Calculated properties

- Hf3ZrO8 (space group No. 111): r²SCAN lattice constant a 5.051 Å, lattice constant c 5.186 Å
- body-centered tetragonal zinc(II) oxide, neutral V_Zn, under +3% of biaxial strain in the (001) plane, 32-atom cell: PBEsol mean outward shift of the defect site's first shell of neighbours 0.269 Å, largest shift of a host atom 0.364 Å
- NiCuAl2 (space group P4/mmm): r²SCAN density of states within about 0.2 eV of the Fermi level 0.213 states/eV per atom, mean Fermi velocity 9.603 10⁵ m/s
- Sc4InN5 (space group No. 139): PET-OMat-S (machine-learned potential) elastic constant C44 135.5 GPa
- Sn2S2SeTe (space group No. 156), neutral S_i, 24-atom cell, from the pure elements: PBE+D3(BJ) formation energy 0.19 eV
- ScInAl2O6 (space group No. 164), Zn_Al, 1 in 6: SevenNet-0+D3(BJ) (machine-learned potential) substitution energy 4.95 eV
- In5PAsSb3 (space group No. 160), (11-20) facet, 4.5 Å film: PBEsol+D3(BJ) electron affinity 3.53 eV
- B1 indium(III) nitride, (001) facet, 7.0 Å film: revPBE+D3(BJ) calculated band gap 0.00 eV; vs measured: InN (phase not stated): band gap = 0.7 eV (298 K, low doping, approximate)
- PtNi2, (110) film, about 8 Å thick ({100} on the underlying cubic axes), with Pd for the outermost Pt: LDA calculated band gap 0.00 eV
- TiNbCN (space group No. 160), (11-20) facet, 6.1 Å film: PET-MAD-S 1.6 (machine-learned potential) surface energy 3.10 J/m2
- HfWO4 (space group No. 65), (010) facet, 14.0 Å film: PBE surface energy 0.80 J/m2
- elemental silver, (001) film, about 12 Å thick, with Cu for the outermost Ag: r²SCAN calculated band gap 0.00 eV
- beta-quartz-type beryllium fluoride, Au_Be, 1 in 9: PBEsol substitution energy 8.28 eV
- hexagonal close-packed aluminum, (11-20) facet, 8.5 Å film: LDA work function 4.09 eV; vs measured: Al (phase not stated): work function = 4.28 eV (electrode, literature value used for barrier calculation)
- TaNbGeSe (space group No. 1): PET-MAD-S 1.6 (machine-learned potential) formation energy -0.50 eV/atom
- Ta2Nb4C3 (space group No. 12), neutral V_Nb (site 2 of 2), 27-atom cell: r²SCAN density of states within about 0.4 eV of the Fermi level 0.453 states/eV per atom
- Sr3ZrNb2O9 (space group No. 164): PBE (remark: doubtful: the cell and its end members may not have kept one structure) energy of mixing from SrNbO3 and SrZrO3 in the Pm-3m structure 10.05 meV/atom
- GeAsSe, Al_Ge (site 2 of 2) in a sheet, 1 in 8: LDA (remark: doubtful) net spin moment of the cell 0.489 μB, largest spin moment on one atom 0.025 μB
- TiVW2N2 (space group Imm2), (100) surface, 6.3 Å film: PBE density of states within about 0.2 eV of the Fermi level 0.749 states/eV per atom
- Sc2InGaO6 (space group R3): rVV10 formation energy -2.76 eV/atom
- β-NaFeO2-type magnesium silicon nitride: PBEsol lattice constant a 5.277 Å, lattice constant b 6.470 Å, lattice constant c 4.994 Å, density 3.132 g/cm³, mean distance to the nearest neighbour 1.827 Å, shortest distance between two atoms 1.738 Å; vs measured: a = 5.282, b = 6.459, c = 4.986 Å (293 K, powder XRD, on the paper's own axes), density = 3.12 g/cm³ (X-ray density, X-ray powder diffraction)
- LiBC5 (space group No. 38), (010) facet, 7.6 Å film: PBEsol calculated band gap 0.57 eV
- CeNi2GaAs (space group No. 107): MACE-MPA-0 (machine-learned potential) shear modulus (Hill average) 33.60 GPa, Young's modulus (Hill average) 90.43 GPa, elastic constant C11 147.0 GPa, elastic constant C12 59.84 GPa, elastic constant C13 80.99 GPa, elastic constant C33 142.4 GPa
- TiGe2O6 (space group No. 5): PBE lattice constant a 9.664 Å, lattice constant b 5.107 Å, lattice constant c 5.876 Å, density 3.312 g/cm³, mean distance to the nearest neighbour 1.767 Å, β of the conventional cell 91.53 °
- BiSbSeTe2 (space group No. 11), As_Te (next to 2 Bi and 1 Sb), 12.5% As: PBE+D3(BJ) calculated gap between filled and empty levels 0.000 eV
- RhCo (space group No. 166), (11-20) facet, 6.5 Å film: PBEsol work function 4.55 eV
- fcc titanium, (111) facet, 9.5 Å film: PBEsol density of states within about 0.2 eV of the Fermi level 2.016 states/eV per atom
- Co8Si2VGe (space group No. 6): PET-OMat-S (machine-learned potential) bulk modulus 208 GPa
- Au (space group Fm-3m), (111) surface, 14.2 Å film: r²SCAN+D3(BJ) (remark: doubtful: it includes the strain energy of another functional's geometry) surface energy 1.27 J/m2; vs measured: Au (fcc, Fm-3m): mean surface energy = 1.4 J/m²
- frankdicksonite (barium fluoride), neutral Li_i, 24-atom cell, Ba-rich: PBE formation energy 2.35 eV
- zinc germanium nitride (space group No. 160): PBEsol volume 11.5 Å³/atom; vs measured: ZnGeN2 (Pna21): volume = 11.40 Å³/atom (diffraction)
- Ba2HfZrO6 (space group No. 123), substitutional vanadium on the Hf site, 1 in 4: r²SCAN lattice constant a 4.168 Å, lattice constant c 8.307 Å, mean distance from the doped site to its 6 nearest neighbours 1.999 Å, change in volume per atom -1.560 %